Simulation summary

AgAlB4C4 (space group P2/m); PET-MAD-S 1.6 (machine-learned potential); G_VRH 76.45 GPa; polycrystalline Young's modulus (Hill) 196.3 GPa
Ge2ScGaTe5 (space group P3m1); rev-vdW-DF2; D(E) averaged from about 0.2 eV below to about 0.2 eV above E_F 0.413 states/eV per atom
PbF4 (space group I4/mmm); vdW-DF-cx; volume 15.5 Å^3/atom; vs expt.: volume = 14.48 Å³/atom (diffraction)
hcp La (space group P63/mmc); r²SCAN+D3(BJ); volume 36.6 Å^3/atom; vs expt.: La (Fm-3m): volume = 37.03 Å³/atom (diffraction)
hexagonal BN, -3% uniaxial strain along [11-20]; rev-vdW-DF2; unit-cell edge length a 2.505 Å; c 6.532 Å; mass density 2.368 g/cm^3; average nearest-neighbor distance 1.425 Å; shortest B–neighbor distance in the first coordination shell 1.425 Å; longest B–neighbour distance in the first coordination sphere 1.447 Å; vs expt.: unstrained BN (hexagonal (h-BN), P63/mmc): a = 2.5, c = 6.66 Å; unstrained BN (hexagonal, P63/mmc): density = 2.25 g/cm³ (theoretical)
WRu3O8 (space group R-3); LAK; D(E) averaged from about 0.4 eV below to about 0.4 eV above E_F 0.552 states/eV per atom
InAlZnO4 (space group R3m); DFT-LDA; volume 10.9 Å^3/atom
rocksalt InN (space group Fm-3m), on the lattice of ZrN; GGA-PBEsol; VRH Poisson's ratio 0.270; longitudinal wave speed c_L in a polycrystal 6.761 km/s; polycrystalline shear wave velocity 3.797 km/s; θ_D from the mean sound velocity 551.0 K; vs expt.: unstrained InN (wurtzite, P63mc): Debye temperature = 660 K (calorimetric, calorimetry)
3R-TaS2 (space group R3m), at 2 GPa; DFT-LDA; D(E) averaged from about 0.2 eV below to about 0.2 eV above E_F 0.744 states/eV per atom; mean carrier speed at the Fermi energy 2.949 10⁵ m/s
PbCd5S2Se4 (space group Cm), +1.5% uniaxial strain along [010]; GGA-PBEsol; theoretical direct band gap 1.333 eV
ordered HfSi1.5Ge2.5 (space group I-4m2); PET-MAD-S 1.6 (machine-learned potential); volume 24.2 Å^3/atom
B2 CoAl (space group Pm-3m), +1.5% uniaxial strain along [111]; SevenNet-0 (machine-learned potential); volume 11.7 Å^3/atom
ordered AgGa1.75Al0.25 (space group Amm2); GGA-PBEsol; mass density 6.938 g/cm^3; average nearest-neighbor distance 2.630 Å; unit-cell edge length a 4.256 Å; b lattice parameter 8.469 Å; mean Ag-site bond distance (CN = 8) 2.642 Å
NbC (space group P-6m2); GGA-PBEsol; D(E) averaged from about 0.2 eV below to about 0.2 eV above E_F 0.806 states/eV per atom; mean carrier speed at the Fermi energy 3.708 10⁵ m/s; G_VRH 105.3 GPa; polycrystalline Young's modulus (Hill) 281.6 GPa; elastic modulus C11 477.2 GPa; elastic modulus C12 178.7 GPa; vs expt.: NbC (Fm-3m): shear modulus = 167 GPa (average shear modulus), Young's modulus = 580 GPa
Zr3GeO8 (space group Immm), -1% uniaxial strain along [010]; GGA-PBE; volume 12.2 Å^3/atom; vs expt.: unstrained Zr3GeO8 (I-42m): volume = 10.91 Å³/atom (diffraction)
Si3Ge2Sn (space group P3m1); GGA-PBE; ΔE_f 0.10 eV atom⁻¹
ordered LiTa0.5Nb0.5O3 (space group R-3); GGA-PBE; orientationally averaged effective hole mass (harmonic average) 1.744 m_0
Pd3Cu3Si2 (space group Pmmm); GGA-PBE; D(E) averaged from about 0.2 eV below to about 0.2 eV above E_F 0.531 states/eV per atom
ordered In0.5Al0.5N (space group I-42d); GGA-PBE; ΔE (vs. P3m1 phase) -91.80 meV atom⁻¹
ScSb (space group P63/mmc); GGA-PBE; bulk elastic modulus 49 GPa; vs expt.: ScSb (Fm-3m): bulk modulus = 58 GPa
K2YAuCl6 (space group Fm-3m); GGA-PBE; ΔE_f -1.68 eV atom⁻¹
rocksalt InSe; MACE-MPA-0 (machine-learned potential); G_VRH 16.20 GPa; polycrystalline Young's modulus (Hill) 42.03 GPa; elastic modulus C11 69.11 GPa; elastic modulus C12 17.19 GPa; elastic modulus C44 11.70 GPa
ordered Ge0.5Sn0.5PbC (space group P3m1); DFT-LDA; ΔE_f 1.06 eV atom⁻¹
ordered SrZr0.5Ti0.5O3 (space group I4/m); HSE; theoretical direct band gap 4.148 eV
ordered ZnSn0.5Ge0.5O3 (space group C2/m), +2% uniaxial strain along [001]; r²SCAN; conduction-band effective mass 0.25 m_0
CaB6 (space group Pm-3m); r²SCAN; longitudinal wave speed c_L in a polycrystal 10.62 km/s; polycrystalline shear wave velocity 6.115 km/s; θ_D from the mean sound velocity 934.9 K; vs expt.: Debye temperature = 700 K (diffraction, x-ray)
ordered MoS1.25Se0.25Te0.5 (space group P3m1), -4.5% biaxial strain in the (0001) plane, other dimensions held; rev-vdW-DF2; average nearest-neighbor distance 2.452 Å; shortest Mo–neighbor distance in the first coordination shell 2.380 Å; longest Mo–neighbour distance in the first coordination sphere 2.704 Å
ordered Ga0.75Al0.25Sb (space group P3m1); revPBE; theoretical E_g 0.00 eV
ZrRu (space group Pm-3m), on the lattice of TiRu; r²SCAN; D(E) averaged from about 0.2 eV below to about 0.2 eV above E_F 0.270 states/eV per atom; mean carrier speed at the Fermi energy 8.471 10⁵ m/s
MnNiSe2 (space group R3m), on the lattice of MnNiTe2; DFT-LDA; D(E) averaged from about 0.2 eV below to about 0.2 eV above E_F 0.598 states/eV per atom; mean carrier speed at the Fermi energy 2.807 10⁵ m/s; spin polarization P close to the Fermi level 44.80 %; largest on-site spin moment 3.013 μ_B
WMoSe4, sheet; GGA-PBEsol; CBM depth below vacuum 3.63 eV
CrAsS4, free-standing 2D crystal; HSEsol (remark: not the ground state); net spin moment 0.50 μ_B/atom